r²SCAN run on Ga3BP4 (I-42m, #121) finished: lattice constant a = 5.226 Å, lattice constant c = 20.81 Å, density = 4.020 g/cm³, mean distance to the nearest neighbour = 2.148 Å, shortest distance from P to its first shell of neighbours = 2.021 Å, longest distance from P to its first shell of neighbours = 2.045 Å
EAM (force field) run on Ti2Mo5 (R-3m, #166) finished: shear modulus (Hill average) = 95.47 GPa, Young's modulus (Hill average) = 246.6 GPa, elastic constant C11 = 331.7 GPa, elastic constant C12 = 134.4 GPa, elastic constant C13 = 126.6 GPa, elastic constant C33 = 333.8 GPa
GGA-PBEsol run on La2MnIr3P4 (P-4m2, #115) finished: lattice constant a = 4.161 Å, lattice constant c = 9.451 Å, density = 10.49 g/cm³, mean distance to the nearest neighbour = 2.515 Å
GGA-PBEsol run on Mg4ZnTe5 (R3m, #160) finished: elastic Debye temperature = 187.3 K
MACE-MPA-0 (machine-learned potential) run on KNa5As2 (Immm) finished: shear modulus (Hill average) = 6.35 GPa, Young's modulus (Hill average) = 17.00 GPa, Poisson's ratio (Hill average) = 0.339, longitudinal speed of sound in a polycrystal = 3.607 km/s, transverse speed of sound in a polycrystal = 1.780 km/s, elastic Debye temperature = 188.4 K
HISS run on GeH3BrClF (Pnma) finished: calculated smallest direct gap = 4.713 eV, hole mass (harmonic mean over directions) = 2.565 m_e
r²SCAN+rVV10 run on CuRuBr6 (C2/m, #12) finished: magnetic moment = 0.25 μB per atom
HSE run on YSb (Pm-3m, #221), lattice fixed to that of LaSb (remark: doubtful) finished: mean Fermi velocity = 4.488 10⁵ m/s
GGA-PBEsol run on CrCoPt6 (P4mm, #99) finished: elastic constant C33 = 367.2 GPa, elastic constant C44 = 134.8 GPa, largest spin moment on one atom = 2.624 μB, Poisson's ratio (Hill average) = 0.315, longitudinal speed of sound in a polycrystal = 4.673 km/s, transverse speed of sound in a polycrystal = 2.429 km/s
SevenNet-0 (machine-learned potential) run on Cu3TeF8 (C222, #21) (remark: doubtful: it relaxed to a cell whose proportions differ from the given one's by over 8%) finished: formation energy = -1.47 eV per atom
r²SCAN+D3(BJ) run on C7H10N2O2 (P-1, #2), at 4 GPa finished: volume = 7.0 Å³ per atom; vs experiment: C7H10N2O2 (P-1) at ambient pressure: volume = 9.08 Å³/atom (diffraction)
LAK run on GaBN2 (P-6m2, #187) (remark: doubtful) finished: hole mass (harmonic mean over directions) = 0.519 m_e
r²SCAN run on TiMo2TaS8 (P-6m2, #187) finished: calculated band gap = 0.00 eV
GGA-PBEsol run on Ca3MgIn16 (Pm, #6) finished: density of states within about 0.4 eV of the Fermi level = 0.455 states/eV per atom
WC run on Cd2WNbN4 (P-6m2, #187), at 2.5 GPa finished: density of states within about 0.2 eV of the Fermi level = 0.354 states/eV per atom
HSE run on MgCd2Zn2O5 (P1, #1), -3% (001) biaxial strain, out-of-plane dimension fixed finished: calculated band gap = 2.05 eV
PBEsol+D3 run on Ca4As2HBr (R-3m) finished: formation energy = -1.38 eV per atom
SCAN+rVV10 run on cubic V3Si, uniaxial [110] strain of +1%, laterally clamped finished: density of states within about 0.2 eV of the Fermi level = 1.442 states/eV per atom
r²SCAN run on Ta4Nb3W (P4/mmm, #123) finished: lattice constant a = 3.280 Å, lattice constant c = 13.19 Å, density = 13.89 g/cm³, mean distance to the nearest neighbour = 2.832 Å
HSE run on InPS3 (Immm, #71) finished: volume = 26.0 Å³ per atom
r²SCAN run on MgLa2SiSe6 (R-3, #148) finished: calculated smallest direct gap = 0.877 eV
r²SCAN+rVV10 run on WNb3S7Te (Pm, #6), -1.2% isotropic strain within the (001) plane finished: lattice constant a = 5.719 Å, lattice constant b = 3.305 Å, lattice constant c = 12.64 Å, density = 5.662 g/cm³, mean distance to the nearest neighbour = 2.461 Å, shortest distance from W to its first shell of neighbours = 2.392 Å
HSE run on Cr2Te2BrI (Pmm2, #25), ferromagnetic (110) planes stacked antiferromagnetically finished: largest spin moment on one atom = 3.299 μB
GGA-PBEsol run on Ti2CoAl3 (Cmmm, #65) finished: calculated band gap = 0.00 eV
BLYP run on AuSn2Bi (R-3m, #166) finished: volume = 31.9 Å³ per atom
PBEsol+D3 run on CsAgGeF6 (P312, #149) finished: formation energy = -2.46 eV per atom
HSE run on W2Se3Te (R3m, #160) finished: calculated smallest direct gap = 1.361 eV, hole mass (harmonic mean over directions) = 0.869 m_e
mBEEF run on ZrCoGe (P6_3/mmc, #194) finished: density of states within about 0.2 eV of the Fermi level = 0.800 states/eV per atom
MACE-MPA-0 (machine-learned potential) run on Ba2Pb2As2O (I4/mmm, #139) finished: shear modulus (Hill average) = 20.87 GPa, Young's modulus (Hill average) = 53.23 GPa, elastic constant C11 = 75.72 GPa, elastic constant C12 = 28.44 GPa, elastic constant C13 = 20.45 GPa, elastic constant C33 = 67.08 GPa
GGA-PBEsol run on TiNb3Co7Pt (R3m) finished: density of states within about 0.4 eV of the Fermi level = 1.380 states/eV per atom
HSE run on Li2PbGeS3Se (Cmm2, #35), Cm ordering, 44% unlike pairs finished: volume = 22.0 Å³ per atom
r²SCAN run on GaB3N3P (Amm2, #38) (remark: doubtful) finished: reflectance at 589 nm = 21.70 %, refractive index at 589 nm = 2.352, extinction coefficient at 589 nm = 0.884